First-principles data

At the rVV10 level, triclinic C18H10F3NO6S4 (space group #2) (at a pressure of 1 GPa) shows a longest O bond length in the first coordination shell of 1.466 Å and a volume change of -5.712 %.
According to MS0, Zr2Pt2Se7Te (space group P3m1) (remark: doubtful: it includes the strain energy of another functional's geometry) has a ΔHf of -0.90 eV atom⁻¹.
At the PET-OMat-S (machine-learned potential) level, tetragonal intermetallic Au3Mg4 (space group #139) shows a shear modulus (VRH average) of 22.06 GPa, an E_VRH of 59.27 GPa, a C11 of 73.50 GPa, a C12 of 62.49 GPa, a C13 of 48.26 GPa and a C33 of 105.2 GPa.
According to WC, Na2BaSiSe4 (space group I-42m) has a mean atomic volume of 27.7 Å³ per atom.
At the PBEsol level, hexagonal Ir2BC (space group #187) shows a calculated VBM–CBM gap of 0.00 eV.
According to PBEsol, rhombohedral intermetallic Fe2Co2Al (space group #166) has a C44 of 86.36 GPa, a VRH Poisson's ratio of 0.284, a longitudinal acoustic velocity (polycrystalline average) of 6.603 km/s, a speed of sound (shear waves, polycrystal) of 3.626 km/s and a Debye temperature ΘD from the average sound velocity of 538.7 K.
According to PET-MAD-S 1.6 (machine-learned potential), tetragonal Ag2CuPTe4 (space group #82) has a bulk modulus of 47 GPa.
At the r2SCAN level, monoclinic Ag5Te2Se (space group #15) (biaxially strained by +2.4% in the (001) plane) (remark: doubtful: the average over energy may be far from the value at the Fermi level itself, and can even change the other way) shows a density of states within about 0.4 eV of the Fermi energy of 0.409 states/eV per atom.
At the r2SCAN level, C38-type MnAlGe (+1% axial strain in the [100] direction) (remark: doubtful) shows a mean atomic volume of 14.9 Å³ per atom. When unstrained MnAlGe (P4/nmm) is measured, the volume is 15.15 Å³/atom (diffraction).
At the LDA level, monoclinic barium tin antimonide Ba4Sn2Sb5 (space group #10) shows a density of states within about 0.4 eV of the Fermi energy of 0.463 states/eV per atom.
According to r2SCANh, monoclinic indium gallium aluminum arsenide In3GaAl2As6 (space group #8) (biaxially strained by +2.4% in the (001) plane) has an energy at which optical absorption first reaches 10 per micrometre of 2.306 eV, a R at 589 nm of 33.00 %, a refractive index n (λ = 589 nm) of 3.674, an optical constant k at λ = 589 nm of 0.295, a refractive index n (λ = 193 nm) of 1.581 and an optical constant k at λ = 193 nm of 2.704.
At the r2SCAN level, Cs2NaNbOF5 (space group I4mm) (+1% uniaxial strain along [110]) shows an a-axis length of 6.334 Å, a unit-cell parameter c of 8.706 Å, a ρ_calc of 4.686 g/cc, a mean nearest-neighbour distance of 2.259 Å, a shortest O–neighbor distance in the first coordination shell of 1.776 Å and a longest O bond length in the first coordination shell of 1.776 Å.